Simulation summary

compound	symmetry	case	functional	remark	result	measured
ordered AlAs0.5Sb0.5	P-4m2	-	PET-OMat-S (machine-learned potential)	-	wavenumber of the lowest-lying optical phonon at the Brillouin zone centre (negative if imaginary) 77.27 cm^-1	-
zinc blende BP	-	at 4 GPa	DFT (PBEsol)	-	electron band mass 0.31 m₀	BP (zincblende, F-43m) at ambient pressure: electron mass 0.67 m_e (300 K)
InNaO2	R-3m	-0.75% uniaxial strain along [0001]	GLLB-SC	doubtful	harmonic mean of the directional hole effective masses 1.831 m₀	-
ZrAlCSi	P4/mmm	-	LDA (VWN)	-	computed energy gap 0.0 eV	-
antiperovskite K3OI	-	-	MACE-MPA-0 (machine-learned potential)	-	average volume per atom 32 Å^3/atom	volume 29.49 Å³/atom (diffraction)
Pt2Al3	P-3m1	-	vdW-DF-C09	-	D(E) averaged from about 0.2 eV below to about 0.2 eV above EF 0.175 states/eV per atom	-
Nb	-	-2% uniaxial strain along [110]	DFT (PBE)	-	D(E) averaged from about 0.2 eV below to about 0.2 eV above EF 1.529 states/eV per atom; mean Fermi speed 5.510 10⁵ m/s	-
RhCu	Pmmn	-	DFT (PBEsol)	-	electron-phonon resistivity at 300 K 19 uOhm cm	-
MgPb3Se4	Pm-3m	-	DFT (PBEsol)	-	bulk modulus 56 GPa	-
rock salt ZrN	-	-0.75% biaxial strain in the (001) plane	DFT (PBEsol)	-	(ρλ)_ab 6.539 10⁻¹⁶ Ω m²; ρλ product along [001] 6.638 10⁻¹⁶ Ω m²; strain energy 2.739 meV per atom; avg. in-plane stress (+ = tension) -5.119 GPa	-
PtAu	P4/mmm	-	PET-MAD-S 1.6 (machine-learned potential)	doubtful: it relaxed to a cell whose proportions differ from the given one's by over 8%	shear modulus (VRH average) 36.20 GPa; Hill-averaged Young's modulus 101.5 GPa; elastic stiffness constant C11 215.2 GPa; elastic stiffness constant C12 150.5 GPa; elastic stiffness constant C13 153.7 GPa; elastic stiffness constant C33 200.6 GPa	-
wurtzite CdSe	P63mc	-	revPBE	-	harmonic mean of the directional hole effective masses 0.206 m₀	hole mass 0.6 m_e
hexagonal close-packed Zr	-	-	DFT (r2SCAN)	-	electron-phonon resistivity at 300 K 42 uOhm cm	resistivity 42.1 μΩ cm (hcp)
Zr4CN3	Pm-3m	-	DFT (PBEsol)	-	D(E) averaged from about 0.2 eV below to about 0.2 eV above EF 0.290 states/eV per atom	-
Ta2NbCN2	P-6m2	-	DFT (PBEsol)	-	average volume per atom 11 Å^3/atom	-
OsC2	Pmmn	-	r²SCAN+rVV10	-	computed energy gap 0.0 eV	-
TiHfCN	P3m1	-	DFT (PBEsol)	-	bulk modulus 258 GPa	-
zinc blende AlP	F-43m	-0.5% biaxial strain in the (001) plane	GFN1-xTB (tight binding)	-	strain energy 0.323 meV per atom; avg. in-plane stress (+ = tension) -0.513 GPa	-
MnV	Pm-3m	-	DFT (PBEsol)	-	elastic stiffness constant C44 93.87 GPa; Hill-averaged Poisson ratio 0.292; vL (polycrystal) 7.525 km/s; vt (polycrystal) 4.075 km/s; Debye temperature from elastic constants 601.3 K	-
AlN	-	-	DFT (PBEsol)	-	wavenumber of the lowest-lying optical phonon at the Brillouin zone centre (negative if imaginary) 234.4 cm^-1; direction-averaged lattice contribution to the thermal conductivity at 300 K 312.8 W m⁻¹ K⁻¹; phonon thermal conductivity κph in the plane normal to c at 300 K 325.0 W m⁻¹ K⁻¹; lattice contribution to the c-axis thermal conductivity at 300 K 288.5 W m⁻¹ K⁻¹; κl,avg (300 K, no isotope scattering) 313.2 W m⁻¹ K⁻¹	thermal conductivity 285 W/(m K) (300 K), thermal conductivity 170 W/(m K) (packaging ceramic), thermal conductivity 2.85 W/(cm K) (2H)
zinc blende ZnS	-	-	GW (G₀W₀@PBE)	-	computed minimum direct band gap 3.359 eV	band gap 3.8 eV (cubic, single crystal)
cooperite (PtS)	-	+3% uniaxial strain along [001]	DFT (LDA)	-	strain energy 9.535 meV per atom; applied uniaxial stress (σ > 0 for tension) 5.802 GPa	-
InBNP	R3m	-	DFT (PBEsol)	-	computed energy gap 0.0 eV	-
B2 LaMg	-	-1% uniaxial strain along [001]	DFT (PBEsol)	-	average volume per atom 30 Å^3/atom	unstrained LaMg (Pm-3m): volume 31.29 Å³/atom (diffraction)